Compound & Space group & Case & experiment & Functional & Remark & Volume [A^3/atom] \\
\hline
ordered InTeBr0.5I0.5 & Cm, No. 8 & - & - & r2SCAN+D3(BJ) & - & 37.9 \\
Mg2Li & C2/c, No. 15 & - & - & r2SCAN meta-GGA & - & 21.4 \\
AgZrZnSn & Pmmm, No. 47 & - & - & r2SCAN+D3(BJ)-ATM & - & 18.9 \\
V2AlC MAX phase & - & -1% biaxial strain in the (10-10) plane & - & HSE06 hybrid DFT & - & 11.4 \\
B1 ZnO & - & +1% uniaxial strain along [001] & unstrained ZnO (P63mc): volume 11.90 Å³/atom (298 K, diffraction) & PET-OMat-S (machine-learned potential) & - & 10.2 \\
1T-PdSe2 & P-3m1, No. 164 & - & PdSe2 (Pbca): volume 21.20 Å³/atom (diffraction) & r2SCAN+rVV10 & - & 19.8 \\
TiNi2As2 & P-3m1, No. 164 & - & - & DFT-LDA & - & 14.3 \\
Mn4Pd3Cu & P4/mmm, No. 123 & - & - & HSE06 hybrid DFT & not the ground state & 15.3 \\
La2CuAl3 & Cm, No. 8 & - & - & HSE06 hybrid DFT & - & 22.9 \\
SrO2 & Cmcm, No. 63 & - & SrO2 (I4/mmm): volume 13.76 Å³/atom (diffraction) & CHGNet 0.3.0 (machine-learned potential) & - & 17.4 \\
MnSi & Pm-3m, No. 221 & - & MnSi (P213): volume 11.84 Å³/atom (diffraction) & rSCAN & - & 10.7 \\
TaSi & Pnma, No. 62 & -0.5% uniaxial strain along [001] & - & r2SCAN+SOC & - & 15.1 \\